DFT-r2SCAN gives orthorhombic Cs₂VAs₂ (Ibam, #72) a volume of 36.5 Å³/atom.
vdW-DF-cx gives hexagonal NaSnN (P6₃mc, #186) a magnetic moment per atom of 0.00 μB per atom.
r²SCAN+U gives Ca3Y2Mn4O11 (P1) a calculated direct band gap of 0.90 eV.
r²SCAN+rVV10 predicts that tetragonal Li₂Mn₂OSe₂ (I4/mmm, #139) has a heat of formation of -1.39 eV/atom.
r²SCAN+rVV10 predicts that rhombohedral RbTi(CO₃)₂ (R-3m, #166) has an E(lowest non-FM order) − E(FM) of -5 meV per magnetic atom.
DFT-HSE06 predicts that 2H-WTe₂ has a calculated bandgap of 1.24 eV. Measurements on WTe2 (Pmn21) find a band gap of 0.07 eV (nanostructure, 1 layer, micro-focus laser ARPES at 30-40 K).
r²SCAN+rVV10 predicts that monoclinic BeCN₂ (Pc, #7) has a magnetic moment per atom of 0.00 μB per atom.
DFT-r2SCAN predicts that Ca2FeGaO5 (Ima2) has a magnetic moment per atom of 0.00 μB per atom.
G0W0 from r²SCAN predicts that Cs2SbBrCl4 (I4mm) has a calculated difference between the direct and fundamental G0W0 band gaps without excitonic effects of 0.30 eV.
DFT-r2SCAN gives rhombohedral K₂RuSbO₆ (R-3, #148) an E(lowest non-FM order) − E(FM) of -259 meV per magnetic atom.
DFT-r2SCAN predicts that orthorhombic RbNbO₃ (Cmcm, #63) has a density of 3.06 g/cc, an energy above the convex hull of competing phases of 106 meV atom⁻¹ and a cohesive energy of the solid of 5.76 eV/atom.
DFT-HSE06 predicts that TlPb2F5 (Cmcm) has a calculated bandgap of 4.70 eV.
DFT-r2SCAN predicts that rhombohedral Cs₄SrSn₃Se₉ (R3, #146) has an elastic shear modulus of 10 GPa and a Young's modulus E of 25 GPa.
r²SCAN+rVV10 predicts that monoclinic HgPt₂I₆ (C2/c, #15) has a heat of formation of -0.18 eV/atom.
r²SCAN+rVV10 predicts that cubic Tl₂AgGaF₆ (Fm-3m, #225) has a calculated direct band gap of 3.12 eV.
DFT-r2SCAN predicts that orthorhombic Rb₃CrMn₂P₃ (Cmme, #67) has a heat of formation of -0.57 eV/atom.
r²SCAN+U gives tetragonal MnRhO₄ (P-42₁m, #113) a density of 6.25 g/cc, an energy above the convex hull of competing phases of 20 meV atom⁻¹ and a DOS at EF of 0.07 per eV per atom.
DFT-HSE06 predicts that GaAl4As5 (P21) has a calculated direct band gap of 2.31 eV.
DFT-PBE predicts that tetragonal Li₂SrAs₂ (I4/mmm, #139) has a density of 4.02 g/cc, a cohesive energy of the solid of 3.01 eV/atom and a DOS at EF of 0.13 per eV per atom.
DFT-PBE predicts that half-Heusler TiPtGe (F-43m) has a density of 9.76 g/cc and a cohesive energy of the solid of 5.72 eV/atom.
r²SCAN+rVV10 predicts that trigonal AlSiTe₃ (P-31m, #162) has a volume of 29.2 Å³/atom.
DFT-r2SCAN gives KAlSi3O8 (P3) a volume of 14.5 Å³/atom.
DFT-HSE06 predicts that tetragonal MgIn₂Te₄ (I-4, #82) has a calculated bandgap of 1.85 eV.
DFT-PBE predicts that β-BaZn₂As₂ (I4/mmm, #139) has a density of 5.92 g/cc, an energy above the convex hull of competing phases of 30 meV atom⁻¹, a cohesive energy of the solid of 2.67 eV/atom and a DOS at EF of 0.04 per eV per atom.